At the r²SCAN+SOC level, the CaYAgS3(001) surface (P2_1/m, #11) (8.8 Å film) shows a computed E_g^dir of 1.699 eV.

According to rev-vdW-DF2, a freestanding sheet of ZnPS3 (R-3, #148) (2 layers) has a computed E_g^dir of 2.555 eV.

At the r²SCAN level, Ga4NPAs2 (I-42m, #121) shows a computed E_g^dir of 0.590 eV.

At the HSE06 level, the Mg2Nb2O7(110) surface (C2/m, #12) (15.5 Å film) shows a computed E_g^dir of 4.735 eV.

According to WC, the baddeleyite-type TaNO(100) surface (4.9 Å film) has a computed E_g^dir of 1.269 eV. When bulk TaNO (P21/c) is measured, the smallest direct gap is 2.67 eV (powder, optical).

According to HSE06, BaMgAsH (P3m1, #156) has a computed E_g^dir of 2.930 eV.

At the HSE06 level, a film with its surfaces parallel to the (10-11) planes of rubidium hafnium chloride (about 12 Å thick ({111} on the underlying cubic axes)) shows a computed E_g^dir of 5.584 eV.

At the MGGAC level, the CsO4Br(001) surface (I4_1/amd, #141) (18.5 Å film) shows a computed E_g^dir of 5.080 eV.